DFT results

Calculations on HfZrRe2Si2 (#6) with SevenNet-0 (machine-learned potential) yield a Voigt–Reuss–Hill shear modulus of 51.39 GPa, a Young's modulus E in the Hill approximation of 141.9 GPa and an energy relative to the ordered Amm2 structure of 0.752 meV per atom.
With SevenNet-0 (machine-learned potential), we obtain for CdTi2SnO6 (#146) an E_f of -2.29 eV per atom.
With r2SCAN, we obtain for Hf2Nb2Mo2C5 (Cm) (+1.6% biaxial strain in the (001) plane, other dimensions held) an average DOS within approximately ±0.4 eV of the Fermi level of 0.340 states/eV per atom, a strain-induced change in total energy of 10.40 meV per atom and a mean biaxial stress (tension positive) of 8.235 GPa.
Calculations on B2 sodium bromide with PBE yield a relative energy (rocksalt phase = 0) of 148.7 meV per atom.
Calculations on Sc2ZnPb (#123) (uniaxially strained by +3% along [100]) with PBEsol yield a mean atomic volume of 20.6 Å3/atom.
With rigid-ion Morse (force field), we obtain for CrFeO3 (#148) (uniaxially strained by -2.4% along [0001]) a mean atomic volume of 9.6 Å3/atom.
Calculations on NdMn5In (C2/m) with PBE (remark: 4f levels left out) yield a calculated lowest unoccupied minus highest occupied band energy on the Brillouin-zone sampling grid (can exceed the band gap, 0 if smaller than 0.1 eV) of 0.00 eV.
Calculations on an ultrathin sheet of ordered WS0.5Se1.5 with PBE (remark: doubtful) yield an ionization potential of 5.04 eV.
Calculations on matlockite-type BaFCl with PET-MAD-S 1.6 (machine-learned potential) yield an E_f of -3.67 eV per atom.
With PBE, we obtain for HfVN2 (#44) an average DOS within approximately ±0.2 eV of the Fermi level of 0.486 states/eV per atom, a Fermi-surface average of v_F of 1.985 10⁵ m/s, a spin polarisation near the Fermi level of -22.69 % and a largest atomic spin magnetic moment of 0.456 μ_B.
With rVV10, we obtain for ordered Ga2S1.5Te1.5 (#12) (lattice fixed to that of As4S3Te3) an average DOS within approximately ±0.2 eV of the Fermi level of 0.300 states/eV per atom.
Calculations on CsKMgS2 (#115) with PBEsol+SOC yield an electron effective mass of 0.41 m0.
Calculations on Zn6Se5Te (P3m1) with r2SCAN yield a direction-averaged hole mass m_h (harmonic mean) of 0.332 m0.
With PBE, we obtain for Cs2AgAlI6 (#123) a calculated energy band gap of 0.00 eV.
Calculations on FeNiBP (#6) (P = 6 GPa) with PBEsol yield a mean atomic volume of 9.2 Å3/atom.
With r2SCAN, we obtain for ordered Mg0.25Cd0.75O (#8) a mean atomic volume of 15.1 Å3/atom.
With WC, we obtain for CoZrSi2 (#31) (remark: doubtful: it includes the strain energy of another functional's geometry) an E_f of -0.72 eV per atom.
Calculations on Cd5ZnS5Se (#156) (P = 0.5 GPa) with HSE06@PBE yield a calculated direct band gap of 1.560 eV.
With PBE+D3(BJ), we obtain for InGaAlP3 (P3m1) a calculated direct band gap of 1.165 eV.
Calculations on TaNb3P4 (Pmm2) with MACE-MPA-0 (machine-learned potential) yield a lowest q = 0 optical phonon frequency ν_opt (minus sign if imaginary) of 81.78 1/cm.
With HSEsol, we obtain for a sheet of MnFeSSe (remark: doubtful) a magnetic moment per atom of 0.25 μB per atom.
With PBEsol, we obtain for PbSi7C4Ge4 (#156) a density of 4.732 g/cm3, a nearest-neighbor distance averaged over all atoms of 2.071 Å, an a-axis lattice constant of 3.550 Å, a lattice parameter c of 23.86 Å and a mean bond length between the Pb site and its 3 nearest neighbours of 2.241 Å.
With HSE06@PBE, we obtain for an ultrathin sheet of GaTe (gallium telluride) (in-plane strain: -2%, biaxial) a CBM depth below vacuum of 3.44 eV.
Measurements on Mg2SiO4 (Fd-3m) find a highest zone-centre phonon of 834 cm⁻¹ (Raman). With rigid-ion Morse (force field), we obtain for Mg2SiO4 (magnesium orthosilicate) (#164) (remark: without LO-TO splitting) a highest-frequency Γ mode without LO–TO splitting of 889 1/cm.